First-principles data

With DFT-LDA, we obtain for BiAsSb2S6 [Cm] (remark: doubtful: it relaxed to a cell whose proportions differ from the given one's by over 8%) a volume per atom of 22.4 A^3/atom. With DFT-LDA, we obtain for the TiWO₄(010) surface [No. 65] (thickness t = 6.9 Å) a density of states within about 0.2 eV of the Fermi energy of 0.802 states/eV per atom. Calculations on a sheet of HfPt3Se4Te4 [P3m1] (1 layer) with HSE06 hybrid DFT (remark: doubtful) yield an E_vac − E_VBM of 5.68 eV. With DFT-LDA, we obtain for MgBeO₂ [No. 156] (remark: doubtful: it includes the strain energy of another functional's geometry) an E_form of -2.82 eV atom⁻¹. Calculations on O incorporated on the F sublattice (4-fold site) in ordered Mg₀.₅Cd₀.₅F₂ [No. 65] (25% O-doped, +1.5% (010) epitaxial strain ({110} in tetragonal indexing)) with mBJ (remark: doubtful) yield a calculated largest spacing between adjacent energy levels near the Fermi level of 5.942 eV. With EAM (force field), we obtain for the hcp Ni(112̄0) surface (thickness t = 3.7 Å) an E_surf of 2.06 J m-2. When Ni (Fm-3m) is measured, the mean surface energy is 2.28 J/m². With DFT (PBE), we obtain for InGa2Sb3 [Cm] (remark: doubtful: it relaxed to a cell whose proportions differ from the given one's by over 8%) a lowest q = 0 optical phonon frequency ν_opt (minus sign if imaginary) of 44.63 cm-1. Calculations on the TiO(101̄0) surface [No. 189] (thickness t = 11.4 Å) with DFT-LDA yield a work function φ of 3.89 eV. When TiO (phase not stated) is measured, the work function is 4.7 eV (photoemission spectroscopy). Calculations on alpha-GeTe with DFT (PBEsol) yield an E_form of -0.10 eV atom⁻¹. In experiments on GeTe (R3m), the formation enthalpy is -0.257 eV per atom (at 298 K). With DFT (PBEsol), we obtain for SnCdPAs [No. 160] a density of states within about 0.2 eV of the Fermi energy of 0.236 states/eV per atom and a mean Fermi speed of 3.769 10⁵ m/s. Calculations on the Bi₃Ca₂K₅(100) surface [No. 139] (thickness t = 8.5 Å) with DFT (PBE) yield a mean nearest-neighbor separation of 3.446 Å, a slab thickness between the outermost nuclei of 6.814 Å and a shortest interatomic distance d_min of 3.158 Å. With HSE06@PBE, we obtain for a neutral O monovacancy in a sheet of ZnH₂O₂ (periodic cell with 35 atoms) (remark: doubtful) an E_vac − E_VBM of 5.03 eV. Calculations on the Co₃Fe(110) surface [No. 47] (thickness t = 6.0 Å) with EAM (force field) yield an E_surf of 1.82 J m-2. Calculations on SrHf3O6 [R3m] with DFT (PBE) yield a unit-cell parameter a of 12.31 Å, a unit cell dimension c of 3.083 Å, a crystal density of 8.854 g/cm3, a mean nearest-neighbor separation of 2.117 Å and an avg. distance from Sr to its 6 NNs of 2.618 Å. Calculations on a freestanding sheet of As₂Si₃O₉ [No. 176] (1-layer slab) with PET-OMAD-S+D3(BJ) (machine-learned potential) yield a cleavage energy E_cl of 0.62 J m-2. With DFT (PBEsol), we obtain for the Rh₃W(0001) surface [No. 194] (thickness t = 8.8 Å) a calculated band gap of 0.00 eV.